Calculated properties

When LiIO$_3$ (lithium iodate) (space group P6$_3$, no. 173) is calculated with PBEsol (remark: without LO-TO splitting), the highest zone-center phonon frequency is 777 cm⁻¹. Measurements on LiIO3 (P63) find a highest zone-centre phonon of 848 cm⁻¹ (single crystal, E1 polar mode, Raman).
When Na3MnH6 (space group No. 148) (-1.2% (11-20) biaxial strain) is calculated with HSEsol (remark: without LO-TO splitting), the highest zone-center phonon frequency is 1812 cm⁻¹.
When Na$_2$Ag$_2$Al (space group Immm, no. 71) is calculated with PET-OMAD-S (machine-learned potential), the shear modulus (Hill average) is 13.55 GPa, the Young's modulus (Hill average) is 35.76 GPa, the Poisson's ratio (Hill average) is 0.320, the longitudinal speed of sound in a polycrystal is 3.465 km/s, the transverse speed of sound in a polycrystal is 1.784 km/s and the elastic Debye temperature is 210.6 K.
We ran PET-OMat-S (machine-learned potential) on Cd$_4$HgSe$_5$ (space group I$\bar{4}$m2, no. 119) and found that its elastic constant C44 is 21.48 GPa, its Poisson's ratio (Hill average) is 0.347, its longitudinal speed of sound in a polycrystal is 3.315 km/s, its transverse speed of sound in a polycrystal is 1.603 km/s and its elastic Debye temperature is 172.5 K.
When GaSc$_2$In$_3$N$_6$ (space group P3m1, no. 156) is calculated with PBEsol, the mean electron effective mass is 0.17 electron masses.
When HfFe$_5$ (space group F$\bar{4}$3m, no. 216) is calculated with LDA, the density of states within about 0.2 eV of the Fermi level is 1.006 states/eV per atom, the spin polarisation near the Fermi level is -24.23 % and the largest spin moment on one atom is 2.756 μB.
We ran LDA on MnNb (space group Pm$\bar{3}$m, no. 221) (remark: without LO-TO splitting) and found that its highest zone-center phonon frequency is 235 cm⁻¹.
When 1T-titanium disulfide is calculated with GFN1-xTB (tight binding) (remark: doubtful: it relaxed to a cell whose proportions differ from the given one's by over 8%), the lowest optical phonon at the zone centre (negative if imaginary) is 226.7 cm⁻¹.
When V$_2$MoCr (space group Fm$\bar{3}$m, no. 225) (-0.75% uniaxial strain parallel to [110]) is calculated with HISS, the volume is 13 Å³ per atom.
We ran PET-OMat-S (machine-learned potential) on Bi2CeLi3 (space group P-3m1) and found that its volume is 24 Å³ per atom. As measured, it has a volume of 23.63 Å³/atom (200 K, diffraction).
We ran r2SCAN+D4 on Ga$_2$B$_3$As$_3$Sb$_2$ (space group Imm2, no. 44) and found that its density of states within about 0.2 eV of the Fermi level is 0.044 states/eV per atom.
We ran PBEsol+SOC on TiNb$_3$ (space group Fm$\bar{3}$m, no. 225) and found that its volume is 17 Å³ per atom.
We ran optB86b-vdW on Ir$_3$In (space group Pm$\bar{3}$m, no. 221) (constrained to the Pt$_3$In lattice) (remark: doubtful) and found that its mean Fermi velocity is 2.999 10⁵ m/s.
We ran MACE-MPA-0 (machine-learned potential) on Sr$_5$SSe$_4$ (space group I4/mmm, no. 139) and found that its bulk modulus is 43 GPa.
When Zn2Ge2P2SbAs (space group P1) (+1.6% biaxial strain in the (001) plane) is calculated with HSE06 (remark: without LO-TO splitting), the highest zone-center phonon frequency is 370 cm⁻¹.
We ran r2SCAN+D3(BJ)-ATM on LaIn$_2$O$_4$I (space group P4/mmm, no. 123) (remark: doubtful) and found that its mean electron effective mass is 0.15 electron masses.